First-principles data

1. Cs2Cu7Nb3Te12 (Imm2): r2SCAN meta-GGA bulk modulus B<sub>0</sub> 21 GPa
2. Ba3GaN3 (Pnma), temperature: 900, bands: hse06, carriers: electrons, doping: 19: strained cells' stresses (r2SCAN) input longitudinal modulus for the AMSET calculation 51 GPa
3. tetragonal CsBaP (No. 129): r2SCAN+rVV10 ΔE<sub>f</sub> -0.88 eV per atom
4. rhombohedral CaNi<sub>3</sub>O<sub>7</sub> (No. 148), temperature: 300: r2SCAN+U lattice thermal conductivity along the most conductive direction at 300 K (BTE, r2SCAN+U) 24.23 W/m·K, average κ<sub>L</sub> at 300 K without isotope scattering (r2SCAN+U, phonon BTE) 18.68 W/m·K, four-phonon contribution to the total scattering rate of heat-carrying phonons at 300 K (BTE, r2SCAN+U) 3.0 %, MFP above which phonons contribute half of κ<sub>L</sub> at 300 K from the Boltzmann transport equation with r²SCAN+U 78.6 nm, κ<sub>ph</sub>,a (300 K, r2SCAN+U BTE) 24.23 W/m·K, r2SCAN+U phonon thermal conductivity in the b direction at 300 K from the Boltzmann transport equation 24.23 W/m·K
5. CsF (P63/mmc): HSE06 hybrid DFT computed VBM–CBM gap 7.24 eV; vs experiment: CsF (NaCl structure, Fm-3m): band gap 9.8 eV
6. tetragonal ZnGa<sub>2</sub>GeN<sub>4</sub> (No. 121), temperature: 300, grain: 20: r2SCAN meta-GGA r2SCAN-BTE phonon thermal conductivity at 300 K, maximised over all directions 91.95 W/m·K, Tr(κ<sub>L</sub>)/3 of the isotopically pure material at 300 K (BTE, r2SCAN functional) 98.08 W/m·K, 4-phonon to total scattering rate ratio for heat-carrying modes (phonon BTE, r2SCAN, 300 K) 3.4 %, cutoff MFP giving half of the total lattice thermal conductivity at 300 K by the BTE with the r2SCAN meta-GGA 354.9 nm, r2SCAN-BTE κ<sub>l</sub> ∥ a at 300 K 86.93 W/m·K, phonon thermal conductivity along b at 300 K from r²SCAN Boltzmann transport calculations 86.93 W/m·K
7. orthorhombic ZnS (No. 62): r2SCAN+D4 volume per atom 20.5 Å^3/atom; vs experiment: ZnS (8-layer polytype, P63mc): volume 19.71 Å³/atom (diffraction)
8. LiBO2 (I-42d): GW (G0W0@r2SCAN) computed VBM–CBM gap 10.83 eV; vs experiment: LiBO2 (P21/c): optical gap 7.56 eV (vacuum-UV transmission cutoff)
9. orthorhombic Ga<sub>5</sub>P<sub>3</sub>Se<sub>3</sub> (No. 26): r2SCAN+rVV10 mass density 4.63 g/cm^3, formation energy with respect to competing phases 13 meV/atom, atomisation energy per atom 3.67 eV per atom
10. orthorhombic CdSbAs (No. 24), temperature: 600, bands: hse06, carriers: electrons, doping: 19: r2SCAN's bands fitted to HSE06's (with spin-orbit coupling) bandgap of the input band structure (HSE06 with SOC) 0.47 eV
11. monoclinic CaWO<sub>4</sub> (No. 13): r2SCAN meta-GGA ΔE<sub>f</sub> -2.84 eV per atom; vs experiment: CaWO4 (I41/a): formation enthalpy -1623 kJ/mol (298 K)
12. orthorhombic LaO(O<sub>2</sub>) (No. 63), (010) surface: r2SCAN meta-GGA surface energy γ 0.32 J m-2
13. Ag2MgSnTe4 (I-4), temperature: 300: Boltzmann equation in PET-MAD, on a structure that the potential relaxed and DFT didn't proportion of lattice thermal conductivity due to interband phonon tunnelling at 300 K (Boltzmann transport, machine-learned interatomic potential) 5.83 %, τ<sub>4ph</sub>⁻¹/τ<sub>tot</sub>⁻¹ for heat-carrying phonons at T = 300 K (machine-learned potential, Boltzmann equation) 27.3 %, mean free path above which phonons carry half of the heat at 300 K (Boltzmann transport, machine-learned potential) 61.4 nm, lattice thermal conductivity κ<sub>a</sub> at 300 K (Boltzmann transport, ML potential) 1.22 W/m·K, κ<sub>lat</sub> along the b axis at 300 K from the phonon Boltzmann equation with a machine-learned potential 1.22 W/m·K, lattice contribution to the c-axis thermal conductivity at 300 K from Boltzmann transport theory with a machine learning potential (MLP) 1.23 W/m·K
14. hexagonal WB<sub>3</sub>As<sub>5</sub> (No. 186), temperature: 300: Boltzmann equation in r2SCAN r2SCAN BTE lattice thermal conductivity at 300 K, averaged over x, y and z 81.94 W/m·K, κ<sub>lat</sub> along the lowest-conductivity axis (T = 300 K, r²SCAN) 26.75 W/m·K, ratio of the largest to the smallest principal lattice thermal conductivity at 300 K calculated with r2SCAN 4.1, mean relative phonon linewidth at 300 K (r2SCAN) 0.1 %, fractional contribution of intermode tunnelling to κ<sub>ph</sub> at T = 300 K from the phonon Boltzmann equation in r2SCAN 0.00 %
15. Ta2CuC (P63/mmc): DFT (PBEsol) ΔE<sub>f</sub> -0.29 eV per atom
16. cubic ScCo<sub>4</sub>In (No. 216): r2SCAN meta-GGA ΔE<sub>f</sub> -0.18 eV per atom
17. ZnGa4Sb4Te (P1): r2SCAN+rVV10 ΔE<sub>f</sub> -0.23 eV per atom
18. rhombohedral Ho<sub>6</sub>RuO<sub>12</sub> (No. 148): r2SCAN meta-GGA ΔE<sub>f</sub> -3.32 eV per atom
19. hexagonal VReOs<sub>6</sub> (No. 187): DFT (PBEsol) volume per atom 13.8 Å^3/atom
20. tetragonal NaInAs<sub>2</sub> (No. 113): r2SCAN+rVV10 mass density 4.65 g/cm^3, formation energy with respect to competing phases 93 meV/atom, atomisation energy per atom 2.82 eV per atom
21. tetragonal AgZn<sub>2</sub>AlSe<sub>4</sub> (No. 121): DD-r2SCANH with spin-orbit coupling computed VBM–CBM gap 2.54 eV
22. cubic Mg<sub>3</sub>NiO<sub>4</sub> (No. 221), temperature: 300, grain: 20: Boltzmann equation in PET-OMat, on a structure that the potential relaxed and DFT didn't proportion of lattice thermal conductivity due to interband phonon tunnelling at 300 K (Boltzmann transport, machine-learned interatomic potential) 2.21 %, τ<sub>4ph</sub>⁻¹/τ<sub>tot</sub>⁻¹ for heat-carrying phonons at T = 300 K (machine-learned potential, Boltzmann equation) 6.9 %, mean free path above which phonons carry half of the heat at 300 K (Boltzmann transport, machine-learned potential) 98.8 nm, lattice thermal conductivity κ<sub>a</sub> at 300 K (Boltzmann transport, ML potential) 27.03 W/m·K, κ<sub>lat</sub> along the b axis at 300 K from the phonon Boltzmann equation with a machine-learned potential 27.03 W/m·K, lattice contribution to the c-axis thermal conductivity at 300 K from Boltzmann transport theory with a machine learning potential (MLP) 27.03 W/m·K
23. Ag2HgAl2 (I4/mmm): r2SCAN+rVV10 a-axis plasma energy ħω_p 8.87 eV, plasma frequency ω<sub>p</sub> along b 8.87 eV, plasma frequency along the c axis 6.13 eV, largest plasma energy ħω_p along any direction 8.87 eV
24. rhombohedral SnBiPSe(0001) (No. 160): r2SCAN meta-GGA surface energy γ 0.27 J m-2
25. In4C6Te5 (P3m1): r2SCAN+rVV10 volume per atom 24.8 Å^3/atom
26. rhombohedral AgNO<sub>3</sub> (No. 161): HSE06 hybrid DFT computed VBM–CBM gap 3.53 eV
27. orthorhombic ScWB<sub>3</sub> (No. 63): r2SCAN meta-GGA computed VBM–CBM gap 0.00 eV
28. rutile GeO<sub>2</sub> (No. 136), temperature: 300, grain: 20: r2SCAN meta-GGA κ<sub>L</sub> along c at 300 K (r2SCAN-BTE) 62.23 W/m·K; vs experiment: GeO2 (P42/mnm): thermal conductivity 52.9 W/(m K) (film, 1100 nm, along c, 300 K, time-domain thermoreflectance)
29. monoclinic TiBO<sub>3</sub> (No. 15): r2SCAN+U ΔE<sub>f</sub> -2.96 eV per atom
30. tetragonal Zn<sub>3</sub>Sn<sub>2</sub>P<sub>4</sub>Te (No. 119): r2SCAN+rVV10 volume per atom 23.4 Å^3/atom
31. tetragonal TiMo<sub>2</sub> (No. 139): r2SCAN meta-GGA mass density 8.46 g/cm^3, formation energy with respect to competing phases -17 meV/atom, atomisation energy per atom 5.46 eV per atom, DOS(E<sub>F</sub>) 0.71 per eV per atom
32. orthorhombic Fe<sub>2</sub>Al<sub>2</sub>SiB<sub>6</sub>(021) (No. 65): DFT (PBEsol) surface energy γ 1.65 J m-2